DFT results

B2 IrGa; DFT-r2SCAN; mean atomic volume: 13.9 Å^3/atom [experimental value: volume 13.55 Å³/atom (diffraction)]
cubic Mn6Ni16Ge7 (space group Fm-3m, No. 225); DFT-r2SCAN; net magnetic moment μ: 0.00 μB per atom
triclinic Na3MgNbO5 (space group P1, No. 1); DFT-r2SCAN; calculated Eg: 4.43 eV
vacancy-ordered double perovskite Cs2TeBr6 (space group Fm-3m, No. 225); DD-RSH-CAM with spin-orbit coupling; calculated Eg: 3.29 eV [experimental value: optical gap 2.2 eV (optical)]
triclinic MnSb2F12 (space group P-1, No. 2); r2SCAN+rVV10; mean atomic volume: 13.3 Å^3/atom [experimental value: volume 14.37 Å³/atom (diffraction)]
tetragonal Mn3Os (space group I4/mmm, No. 139); DFT-PBE; D_calc: 11.99 g/cm³; decomposition energy ΔEd (compound minus competing phases): 32 meV atom⁻¹; energy of cohesion: 5.01 eV atom⁻¹; total density of states (TDOS) at EF: 1.12 per eV per atom
hexagonal RbAu (space group P63/mmc, No. 194); DFT-PBE; net magnetic moment μ: 0.00 μB per atom
tetragonal SrOs2As2 (space group I4/mmm, No. 139); r2SCAN+rVV10; D_calc: 10.33 g/cm³; decomposition energy ΔEd (compound minus competing phases): 211 meV atom⁻¹; energy of cohesion: 5.45 eV atom⁻¹; total density of states (TDOS) at EF: 0.44 per eV per atom
monoclinic Ni2NbSe3 (space group P21/m, No. 11); r2SCAN+rVV10; D_calc: 6.45 g/cm³; decomposition energy ΔEd (compound minus competing phases): 17 meV atom⁻¹; energy of cohesion: 4.74 eV atom⁻¹; total density of states (TDOS) at EF: 0.59 per eV per atom
monoclinic RbTlSbF5 (space group Cm, No. 8); r2SCAN+rVV10; enthalpy of formation: -2.55 eV atom⁻¹
tetragonal BaCu2Se2 (space group I4/mmm, No. 139); r2SCANh; enthalpy of formation: -1.10 eV atom⁻¹
Cu2Te (space group Fm-3m); DFT-r2SCAN; mean atomic volume: 19.1 Å^3/atom
Mg2NbN3 (space group Cmcm); DFT-r2SCAN; calculated Eg: 1.96 eV
tetragonal BaBe(OH)4 (space group I4cm, No. 108), compare: mixture; RPBE; volume calculated with the RPBE functional: 10.88 Å^3/atom; energy of formation E_f at the RPBE level: -1.600 eV atom⁻¹
Zn3H2Cl4 (space group Fdd2); DFT-r2SCAN; maximum energy harvesting figure of merit e31,f²/ε: 0.1 GPa
tetragonal YSc2TiN4 (space group I4/mmm, No. 139); DFT-r2SCAN; D_calc: 5.03 g/cm³; decomposition energy ΔEd (compound minus competing phases): 100 meV atom⁻¹; energy of cohesion: 6.47 eV atom⁻¹; total density of states (TDOS) at EF: 0.19 per eV per atom
MgNiGeO4 (space group Imma); DFT-r2SCAN; net magnetic moment μ: 0.00 μB per atom
trigonal LiMnWCl6 (space group P312, No. 149); r2SCAN+U; D_calc: 3.75 g/cm³
CrNbVO6 (space group P-421m); r2SCAN+U; largest local moment: 2.41 μ_B; magnetization: 0.49 T; ferromagnetic stabilization energy relative to the lowest competing magnetic order: 6 meV per magnetic atom
rhombohedral NaMg4As3 (space group R-3m, No. 166); DFT-PBE; net magnetic moment μ: 0.00 μB per atom
cubic BiIrTe (space group P213, No. 198); DFT-PBE; D_calc: 12.16 g/cm³; decomposition energy ΔEd (compound minus competing phases): -60 meV atom⁻¹; energy of cohesion: 4.30 eV atom⁻¹ [experimental value: BiIrTe (pyrite-type derivative): density 12.79 g/cm³ (298 K, X-ray density)]
tetragonal NaClO4 (space group I41/a, No. 88); DFT-r2SCAN; enthalpy of formation: -0.62 eV atom⁻¹ [experimental value: NaClO4 (Cmcm): formation enthalpy -383.3 kJ/mol (298 K)]
orthorhombic NiGeTe (space group Pca21, No. 29); DFT-r2SCAN; net magnetic moment μ: 0.00 μB per atom
monoclinic Mn2Ag15O3 (space group C2/m, No. 12); DFT-r2SCAN; enthalpy of formation: -0.46 eV atom⁻¹
Cu2PtS6 (space group Pnnm); DFT-r2SCAN; mean atomic volume: 16.9 Å^3/atom
CaLuRu2B4 (space group Pmc21); DFT-r2SCAN; net magnetic moment μ: 0.00 μB per atom
Li4Ni3F12 (space group R-3); r2SCAN+U; D_calc: 3.82 g/cm³; decomposition energy ΔEd (compound minus competing phases): 38 meV atom⁻¹
Co2SbO6 (space group P-31m); r2SCAN+U; mean atomic volume: 9.4 Å^3/atom
rhombohedral Pa2Ru3Ga (space group R-3m, No. 166); DFT-r2SCAN; net magnetic moment μ: 0.00 μB per atom
tetragonal HoCoBS (space group P4/nmm, No. 129); DFT-PBE; mean atomic volume: 14.6 Å^3/atom
monoclinic Na3GaS3 (space group P21/c, No. 14); DFT-r2SCAN; calculated smallest direct band-gap energy Eg,dir: 3.60 eV
monoclinic ScHf2TiN5 (space group Cm, No. 8); DFT-r2SCAN; net magnetic moment μ: 0.00 μB per atom